According to MACE-MPA-0 (machine-learned potential), LiAg5 (No. 47) (remark: without LO-TO splitting) has a highest zone-center phonon frequency of 285 cm⁻¹. At the SevenNet-0 (machine-learned potential) level, Al2Ga2Cd3ZnCa2 (No. 5) (remark: without LO-TO splitting) shows a highest zone-center phonon frequency of 241 cm⁻¹. At the r2SCAN+D3(BJ) level, Zr4S5Te3 (P3m1) (remark: without LO-TO splitting) shows a highest zone-center phonon frequency of 331 cm⁻¹. In the lab, unstrained PbO2 (P42/mnm) shows a highest zone-centre phonon of 653 cm⁻¹ (Raman). According to DFT-r2SCAN, PbO2 (No. 141) (+3% (100) biaxial strain, out-of-plane dimension fixed) (remark: without LO-TO splitting) has a highest zone-center phonon frequency of 599 cm⁻¹. At the rVV10 level, ZrHfSe2Te2 (No. 164) ((0001) biaxial strain, ε = -1%) (remark: without LO-TO splitting) shows a highest zone-center phonon frequency of 218 cm⁻¹. According to PBEsol+SOC, In2Au (No. 225) (+1.6% uniaxial deformation along [111]) (remark: without LO-TO splitting) has a highest zone-center phonon frequency of 123 cm⁻¹. At the optB88-vdW level, L10 PtV (-1% uniaxial deformation along [001]) (remark: without LO-TO splitting) shows a highest zone-center phonon frequency of 228 cm⁻¹. According to PET-OMAD-S (machine-learned potential), PbMgCs2Te4 (No. 121) (remark: without LO-TO splitting) has a highest zone-center phonon frequency of 234 cm⁻¹. At the DFT-PBEsol level, Ga3AlPBi3 (Amm2) (remark: without LO-TO splitting) shows a highest zone-center phonon frequency of 312 cm⁻¹. At the PET-OMAD-S (machine-learned potential) level, SrBa2SO6 (No. 225) (remark: without LO-TO splitting) shows a highest zone-center phonon frequency of 733 cm⁻¹. According to DFT-PBEsol, TiYP2 (No. 166) (remark: without LO-TO splitting) has a highest zone-center phonon frequency of 354 cm⁻¹. When Mg2Si (Fm-3m) is measured, the highest zone-centre phonon is 266.9 cm⁻¹ (300 K, infrared-active TO mode). At the vdW-DF2 level, beta-Mg2Si (remark: without LO-TO splitting) shows a highest zone-center phonon frequency of 251 cm⁻¹.